First-principles data

Compound  Symmetry  System  Theory  Result  experimental value
rhombohedral RbBe2BO3F2  R32, #155  ε_biax = -3.6% in the (0001) plane  PBE0@PBE  theoretical lowest direct bandgap 8.380 eV  unstrained RbBe2BO3F2 (R32): optical gap = 7.75 eV (UV absorption edge)
trigonal In2AlP2Bi  P3m1, #156  -  PET-OMAD-S (machine-learned potential)  polycrystalline shear modulus in the Voigt-Reuss-Hill approximation 15.26 GPa; E_Hill 41.90 GPa; stiffness matrix element C11 75.46 GPa; stiffness matrix element C12 44.91 GPa; stiffness matrix element C13 38.77 GPa; stiffness matrix element C33 100.3 GPa  -
monoclinic Y2ScAlN4  P2/m, #10  2 GPa  r2SCAN  V/N 12.2 Å^3/atom  -
ReMoO6  Amm2  -  rVV10  theoretical bandgap energy 0.00 eV  -